crystal  symmetry  system  method  remark  result  observed
VPt3  -  slab model of the (001) surface, about 9 Å thick ({0001} on the underlying hexagonal axes), with Pd for the outermost Pt  HSE06  -  DOS near EF (about ±0.2 eV) 0.428 states/eV per atom; degree of spin polarisation around EF 10.52 %; maximum atom-resolved spin moment 2.020 μ_B  -
K2AuI2Br3  P1, No. 1  -  r2SCAN  doubtful  mh* (harmonic average over directions) 0.300 m₀  -
SrMg2Bi2  C2/m  (110) surface, 9.0 Å film  r2SCAN  -  surface energy γ 0.5 J m-2  -
SC16 gallium monoarsenide  -  Bi at the Ga position, 1 in 16  r2SCAN  -  substitution energy E_sub 1.3 eV  -
Mg2Rh5ZnB2  P4/mbm  Cd substituting for Mg, 1 in 8  PBEsol  -  DOS near EF (about ±0.4 eV) 0.346 states/eV per atom  -
PdCu3N  Pm-3m  C substituting for N, 1 in 8  PET-OMAD-S (machine-learned potential)  -  substitution energy E_sub 0.8 eV  -
SrPtPdO6  P312, No. 149  -  PBEsol  without LO-TO splitting  highest Γ-point phonon frequency 643 cm^-1  -
Nb7Mo5  Cmmm, No. 65  W at the Mo position (next to 4 Mo and 4 Nb), 1 in 10  r2SCAN+SOC  -  DOS near EF (about ±0.4 eV) 0.820 states/eV per atom  -
(10-10) CoAg2Cu3 surface  P-3m1, No. 164  9.2 Å film  r2SCAN  -  magnetic moment 0.3 μ_B/atom  -
MgRh2Bi4  R-3m, No. 166  Pb at the Mg position, 1 in 4  rev-vdW-DF2  doubtful: it includes the strain energy of another functional's geometry  substitution energy E_sub 0.9 eV  -
In2AlBP4  Amm2  Zn substituting for Al, 1 in 4  r2SCAN+SOC  -  substitution energy E_sub 1.3 eV  -
Na4MgGe2Se6  C2  -  SevenNet-l3i5 (machine-learned potential)  -  mean atomic volume 25 Å³ per atom  -
copper zinc tin sulphide (Cu2ZnSnS4)  Pmn21, No. 31  Cl at the S position (site 3 of 3), 1 in 16  B3LYP  -  computed HOMO-LUMO gap 0.932 eV; net spin magnetization integrated over the cell 1 μ_B; maximum atom-resolved spin moment 0.180 μ_B  -
Mo2ZnO4  P-1, No. 2  -  r2SCAN+SOC  -  DOS near EF (about ±0.4 eV) 0.300 states/eV per atom  -
CaMg6Gd  P-6m2, No. 187  -  HSE06  -  computed band gap Eg 0.0 eV  -
FeSi-type ruthenium monosilicide  P213, No. 198  Pd at the Si position, 12.5% Pd  ωB97X  doubtful  computed maximum gap around the Fermi energy 3.783 eV; computed HOMO-LUMO gap 3.783 eV  undoped RuSi (P213): band gap 0.26 eV (electrical transport)
La2MnCo3As4  P-4m2, No. 115  P at the As position (site 2 of 3), 1 in 16  PBEsol+DMFT  not the ground state  largest local d moment surviving at long times in the paramagnet 3.489 μ_B; highest instantaneous on-site magnetic moment of the d electrons 3.646 μ_B  -
Hf6Al2N  Fm-3m, No. 225  neutral C in an interstitial position, 36-atom cell  r2SCAN-L  -  DOS near EF (about ±0.4 eV) 0.686 states/eV per atom  -
Fe2Ga2S5  P63/mmc  sheet, 2 layers  HSE06  not the ground state  maximum atom-resolved spin moment 3.643 μ_B  -
CdAs4  P21/c, No. 14  -  MACE-MPA-0 (machine-learned potential)  -  G_Hill 15.69 GPa; Young's modulus (Voigt–Reuss–Hill average) 42.46 GPa; Poisson's ratio (Voigt–Reuss–Hill average) 0.353; longitudinal acoustic velocity (polycrystalline average) 3.543 km s⁻¹; vt (polycrystal) 1.689 km s⁻¹; Debye temperature (elastic) 193.7 K  -
Pd2AuAg2In2  C2/m  neutral Pd-on-Au antisite, 28-atom cell, from the pure elements  PBEsol  -  formation enthalpy -0.4 eV  -
MgRhSi2  Cmcm  (010) surface, 17.9 Å film  HSE06  doubtful: it includes the strain energy of another functional's geometry  surface energy γ 1.2 J m-2  -
(110) Ba2Hf3O8 surface  C2/m, No. 12  11.4 Å film  AM05  -  computed band gap Eg 3.8 eV  -
Mg3BeGe4P8  C2, No. 5  -  LDA  -  mean atomic volume 20 Å³ per atom  -